WAlS3O in No. 2
functional: AM05
mean atomic volume: 17 A^3/atom

Ni2In-type SrF2
functional: PET-OMat-S (machine-learned potential)
mean atomic volume: 15 A^3/atom
measured: SrF2 (Fm-3m): volume 16.26 Å³/atom (diffraction)

Al3NP2 in No. 44, P = 20 GPa
functional: PBEsol
mean atomic volume: 14 A^3/atom

Sc2Co3Ga in No. 166, P = 10 GPa
functional: rVV10
mean atomic volume: 13 A^3/atom